Calculated properties

formula	symmetry	system	method	result	observed
Ti2WMoC4	P63mc	-	r²SCAN	modulus of elasticity in shear 233 GPa; E 563 GPa	-
hexagonal Pt2SrSi	P63/mmc	-	r²SCAN	E_form -0.90 eV per atom	-
(10-11) rhombohedral BiSn2Ba surface	R-3m	-	r²SCAN+rVV10	workfunction 2.89 eV	-
rhombohedral TiBaO3	-	-	HSE06	calculated minimum direct energy gap 4.51 eV; calculated E_g^SOC 4.10 eV; mass density 5.98 g/cm^3; E_hull (compound itself excluded from the hull) -29 meV per atom	TiBaO3 (P4mm): density 6.017 g/cm³ (theoretical (fully dense) density); TiBaO3 (perovskite): band gap 3.4 eV (thermal gap (electron-hole ionisation enthalpy), extrapolated to 0 K); TiBaO3 (tetragonal, P4mm): smallest direct gap 3.13 eV (single crystal, 298 K, from k^2 extrapolation, optical absorption edge)
trigonal Ni5O8	P3121	-	r²SCAN+U	magnetic moment per atom 0.00 μB per atom	-
tetragonal AlBa2B4O9Cl	P42nm	-	r²SCAN	bulk modulus 61 GPa	-
(10-10) trigonal Pd5B2 surface	P-3m1	-	r²SCAN	surface energy γ 1.38 J/m2	-
monoclinic Ti8La2Ca5O24	Pm	H interstitial (H(i))	the study of a defect (r²SCAN, against HSE06's band edges)	energy of formation of the defect with the Fermi energy at the gap centre, in the growth limit that favours it -0.94 eV	-
orthorhombic BiNiMn4Te	Ima2	-	r²SCAN	maximum atomic magnetic moment μ_max 3.92 μ_B; net magnetization 1.45 T; absolute value of the spin polarization at E_F 93 %; energy change from FM to the most stable non-FM ordering 28.9 meV per magnetic atom	-
(01-1) triclinic InCd8Cu15Si8Te8S24 surface	P1	-	r²SCAN	surface energy γ 0.39 J/m2	-
triclinic Al4In4SbAs7	P1	-	r²SCAN+rVV10	E_form -0.44 eV per atom	-
Ag3VO4	P-43n	-	r²SCAN	average volume per atom 14.2 Å³/atom	Ag3VO4 (C2/c): volume 14.55 Å³/atom (153 K, diffraction)